Simulation summary

BiSbO₄ in I4₁/amd, using the BiVO₄ cell parameters / PBEsol / stiffness matrix element C44 21.29 GPa
CsFeI₃ in P6₃/mmc, without spin polarization / HSE06 (remark: doubtful: two programs disagree under PBEsol) / E − EFM (reference started ferromagnetic) 1881 meV per Fe atom
GeSi₆C₆Sn in R3m / MACE-MPA-0 (machine-learned potential) / enthalpy of formation 0.1 eV atom⁻¹
Kr in P63/mmc, -1% uniaxial strain along [1-100] / r2SCAN+D3(BJ) / volume 46 Å³/atom
α-HgS, biaxially strained by -0.75% in the (112̄0) plane / HSE06+D3 (remark: doubtful: two programs disagree under rev-vdW-DF2) / calculated direct band gap 2.571 eV [experimental value: unstrained HgS (P3221): band gap = 2.0 eV]
Mo₂S₂SeTe, two-dimensional structure, under an in-plane biaxial strain of +1.6% / LDA (remark: doubtful) / ionisation energy 6.0 eV
MnCoP in P6̄2m / SevenNet-l3i5 (machine-learned potential) / stiffness matrix element C44 100.4 GPa / Poisson's ratio (Voigt–Reuss–Hill average) 0.273 / longitudinal wave velocity of the polycrystalline aggregate 5.562 km s⁻¹ / transverse elastic wave velocity in the polycrystal 3.108 km s⁻¹ / θD from elastic constants 459.4 K
Hf₃NiN in Cmcm / PBEsol / bulk modulus 186 GPa